Calculated properties

orthorhombic TaRuIrAl (Pmmm) by HSE06 → volume 14.7 Å³/atom
tetragonal WPt₂Ni (I4̄m2) by EAM (force field) (remark: doubtful: it relaxed to a cell whose proportions differ from the given one's by over 8%) → volume 14.5 Å³/atom
rhombohedral NaMg₄As₃ (R3̄m) by r2SCAN → volume 23.1 Å³/atom
tetragonal Pt₅Al (P4/mmm) by LDA → volume 14.5 Å³/atom
rhombohedral Ti₂N (R3̄m) by LDA → volume 11.9 Å³/atom [observed: Ti2N (I41/amd): volume 12.58 Å³/atom (diffraction)]
orthorhombic CN₆O (Pnma), at 2 GPa by MACE-MPA-0+D3(BJ) (machine-learned potential) → volume 12.7 Å³/atom [observed: CN6O (Pnma) at ambient pressure: volume 13.58 Å³/atom (150 K, diffraction)]
IrAl (P4/mmm) by LDA → volume 13.1 Å³/atom
monoclinic Cs₃LaSc₂S₆ (Cm) by WC → volume 27.1 Å³/atom
tetragonal ordered Ga₀.₄Al₀.₆P (I4̄m2) by GFN1-xTB (tight binding) → volume 21.8 Å³/atom
orthorhombic ordered Ga₀.₇₅Al₀.₂₅P₀.₅Sb₀.₅ (Cmm2), +3% uniaxial strain along [001] by B3LYP → volume 25.8 Å³/atom
Pb2SeTe (Pmm2), +1.6% uniaxial strain along [010] by HSE06 → volume 33.0 Å³/atom
orthorhombic Sr₃PbS₄ (Pmmm) by PET-MAD-S 1.6 (machine-learned potential) → volume 27.5 Å³/atom
K3Tl2InO6 (C2/m) by MACE-MPA-0 (machine-learned potential) → volume 16.0 Å³/atom
trigonal ordered Cd₀.₅Mg₀.₅S₀.₂₅Te₀.₇₅ (P3m1) by PET-MAD-S 1.6 (machine-learned potential) → volume 31.6 Å³/atom
cubic NbW₂ (Fd3̄m) by r2SCAN → volume 17.4 Å³/atom
cubic AlTaO₄ (F4̄3m) by r2SCAN → volume 23.6 Å³/atom [observed: AlTaO4 (C2/m): volume 11.73 Å³/atom (diffraction)]
orthorhombic RuCuAl (Cmcm) by r2SCAN → volume 13.1 Å³/atom
rhombohedral CsBaSrO₆I (R3) by MACE-MPA-0 (machine-learned potential) → volume 19.4 Å³/atom
tetragonal AgCuAl₂Te₄ (I4̄), +1% biaxial strain in the (100) plane by PBEsol → volume 28.5 Å³/atom
ZnO, +0.5% uniaxial strain along [1-100] by HISS → volume 11.7 Å³/atom [observed: unstrained ZnO (P63mc): volume 11.90 Å³/atom (298 K, diffraction)]
V2MoO8 (Cmm2) by PET-OMat-S (machine-learned potential) → volume 13.9 Å³/atom [observed: volume 13.18 Å³/atom (diffraction)]
tetragonal MnPtCu₂ (I4/mmm) by r2SCAN → volume 13.2 Å³/atom
tetragonal FePtSi₂ (P4/mmm) by PBEsol → volume 12.5 Å³/atom
monoclinic Y₅InN₆ (P2/m), +2.4% biaxial strain in the (010) plane by r²SCAN+D3(BJ) → volume 14.7 Å³/atom